According to PBEsol, rhombohedral Sc-Ag-Pd-Al compound Sc<sub>4</sub>Ag<sub>2</sub>PdAl (No. 166) has a density of states N(E) averaged over approximately E<sub>F</sub> ± 0.2 eV of 0.791 states/eV per atom, a Voigt–Reuss–Hill shear modulus of 35.69 GPa, a polycrystalline Young's modulus (Hill) of 95.26 GPa, an elastic stiffness c11 of 151.9 GPa, an elastic stiffness c12 of 79.03 GPa and an elastic stiffness c13 of 56.71 GPa.
According to r²SCAN+SOC, monoclinic La-Ru-Ag compound La<sub>4</sub>RuAg<sub>2</sub> (No. 12) (at p = 6 GPa) has a density of states N(E) averaged over approximately E<sub>F</sub> ± 0.2 eV of 0.738 states/eV per atom.
At the r²SCAN level, rhombohedral Zr<sub>2</sub>GaB (zirconium gallium boride) (No. 166) shows an a-axis length of 3.471 Å, a unit cell dimension c of 20.36 Å, a mass density of 6.164 g cm⁻³, a nearest-neighbor distance averaged over all atoms of 2.524 Å, a shortest Zr–neighbor distance in the first coordination shell of 2.406 Å and a longest Zr–neighbour distance in the first coordination sphere of 2.406 Å.
At the HSE12s level, monoclinic Y-Sc-Ni-Zn compound Y<sub>5</sub>ScNi<sub>2</sub>Zn<sub>4</sub> (No. 12) (+1% (001) biaxial strain) shows a volume of 21.5 A^3/atom.
At the MACE-MPA-0+D3(BJ) (machine-learned potential) level, Mg3Sn2ZnO6 (P4mm) (at 4.5 GPa) shows a volume of 14.0 A^3/atom.
At the WC level, rhombohedral aluminum antimonide (No. 166) (at p = 4 GPa) shows a density of states N(E) averaged over approximately E<sub>F</sub> ± 0.2 eV of 0.509 states/eV per atom and an average electron speed at the Fermi level of 13.87 10⁵ m/s.
According to PET-OMat-S (machine-learned potential), monoclinic HfZr<sub>2</sub>VN<sub>4</sub> (hafnium zirconium vanadium nitride) (No. 8) (uniaxial [100] strain of +0.75%) has a volume of 11.3 A^3/atom.
According to HSE06, tetragonal Zr<sub>2</sub>Ir<sub>3</sub>CuSi<sub>4</sub> (zirconium iridium copper silicide) (No. 115) (+3% biaxial strain in (001), no Poisson relaxation) has a theoretical energy gap of 0.00 eV.
At the PBEsol level, rhombohedral In<sub>3</sub>Ga<sub>5</sub>P<sub>6</sub>As<sub>2</sub> (No. 160) shows a theoretical energy gap of 0.23 eV.
At the LDA (VWN) level, tetragonal Mg-Hf-Pb compound Mg<sub>2</sub>HfPb (No. 123) shows a density of states N(E) averaged over approximately E<sub>F</sub> ± 0.2 eV of 0.470 states/eV per atom and an average electron speed at the Fermi level of 5.884 10⁵ m/s.
At the LDA level, orthorhombic SnSb<sub>3</sub> (tin antimonide) (No. 25) shows a density of states N(E) averaged over approximately E<sub>F</sub> ± 0.2 eV of 0.381 states/eV per atom.
According to HSE12, monoclinic zinc tungstate (No. 13) (+2% (010) biaxial strain) has a theoretical min. direct gap of 4.969 eV.
At the HSE06 level, tetragonal LaRhGa<sub>4</sub>Si<sub>2</sub> (lanthanum rhodium gallium silicide) (No. 123) shows a lowest zone-center optical phonon frequency (negative if imaginary) of 68.30 cm-1.
According to HISS, orthorhombic Mo-Ru-Ni compound MoRu<sub>3</sub>Ni<sub>2</sub> (No. 38) (uniaxial [100] strain of -2%) (remark: doubtful: the k-mesh, or the interpolation on it, may be too coarse) has a density of states N(E) averaged over approximately E<sub>F</sub> ± 0.2 eV of 0.663 states/eV per atom.
According to HSE06, Ta2O5 (C2/m) (-1.5% biaxial strain in the (010) plane) has a volume of 17.7 A^3/atom. Measurements on unstrained Ta2O5 (Pmmm) find a volume of 12.73 Å³/atom (diffraction).
According to r²SCAN, tetragonal Ta-Ni compound Ta<sub>3</sub>Ni<sub>4</sub> (No. 139) (uniaxial [100] strain of -1%) has a volume of 13.7 A^3/atom.